{"compound": "triclinic MoNbW₂", "space_group": "P1̄", "method": "SevenNet-l3i5 (machine-learned potential)", "bulk elastic modulus [GPa]": 259}
{"compound": "monoclinic N₂Nb₂TiZr", "space_group": "Pm", "method": "r2SCAN-L", "remark": "doubtful: it includes the strain energy of another functional's geometry", "ΔHf [eV/atom]": -1.18}
{"compound": "tetragonal Li₃O₄U", "space_group": "I4/mmm", "system": "uniaxial [100] strain of +3%, laterally clamped", "method": "PBEsol", "lowest zone-center optical phonon frequency (negative if imaginary) [cm-1]": 128.7}
{"compound": "tetragonal BaNi₂O₇Sn₂", "space_group": "I4/mmm", "method": "HSE06", "remark": "not the ground state", "V/N [Å³/atom]": 12.2}
{"compound": "tetragonal AsOYZn", "space_group": "P4/nmm", "system": "constrained to the YZnPO lattice", "measured": "unstrained AsOYZn (P4/nmm): band gap = 1.9 eV (optical)", "method": "HSE06", "computed VBM–CBM gap [eV]": 1.88}
{"compound": "YScIn2N4", "space_group": "P4mm", "system": "+2% biaxial strain in the (001) plane, other dimensions held", "method": "HSE06", "average nearest-neighbor distance [angstrom]": 2.255, "shortest Y–neighbor distance in the first coordination shell [angstrom]": 2.342, "maximum distance from Y to its first-shell neighbors [angstrom]": 2.401}
{"compound": "CaYSb", "space_group": "P4/nmm", "system": "on the lattice of CaScSb", "method": "r²SCAN", "computed VBM–CBM gap [eV]": 0.00}
{"compound": "ScGaO3", "space_group": "R-3", "method": "r²SCAN", "computed Eg (direct) [eV]": 4.974}